Simulation summary

| Crystal | Symmetry | Case | Method | Remark | Atomic volume [A^3/atom] | lab value |
|---|---|---|---|---|---|---|
| ZrNbMo2Cr4C4 | I4mm | pressurized to 2.5 GPa | r²SCAN+SOC | - | 11 | - |
| MnGe4Se5 | I4 | - | PET-OMat-S (machine-learned potential) | not the ground state | 23 | - |
| bromoform (CHBr3) | P6_3 | pressurized to 2 GPa | r²SCAN+D3(BJ) | - | 21 | - |
| rock-salt GeTe | - | pressurized to 4 GPa | PET-OMat-S (machine-learned potential) | - | 25 | GeTe (Fm-3m) at ambient pressure: volume 26.81 Å³/atom (diffraction) |
| Cu2CoGeSe4 | I-42m | - | PET-OMat-S (machine-learned potential) | not the ground state | 22 | - |
| PuS | P63/mmc | started as NiAs type | PBEsol | - | 22 | PuS (Fm-3m): volume 21.21 Å³/atom (diffraction) |
| C4N5S3 | P-1 | - | HSE06+D3(BJ) | - | 14 | volume 14.26 Å³/atom (293 K, diffraction) |
| Cd2Zn3S2Te3 | R3m | -2% equibiaxial strain in (0001) | PET-OMat-S+D3(BJ) (machine-learned potential) | - | 26 | - |
| In2Cu2BiSb | P-4m2 | pressurized to 1 GPa | PET-MAD-S 1.6 (machine-learned potential) | - | 23 | - |
| Sr3C | Cmme | pressurized to 1 GPa | N12 | - | 33 | - |
| RbZnCdBO3Cl2 | R3 | pressurized to 0.5 GPa | PET-MAD-S 1.6 (machine-learned potential) | - | 23 | - |
| La2C2As4ClF | Pm | - | PBEsol | - | 23 | - |
| MoW7 | P4/mmm | - | EAM (force field) | - | 16 | - |
| Cu6V2S4TeSe3 | Cm | +0.5% equibiaxial strain in (001) | r2SCAN | - | 21 | - |
| Au2InBi | P4/mmm | uniaxially strained by -2.25% along [100] | r2SCAN | - | 24 | - |
| K2SnAs2 | Ibam | -1.6% uniaxial strain along [010] | r2SCAN | - | 34 | - |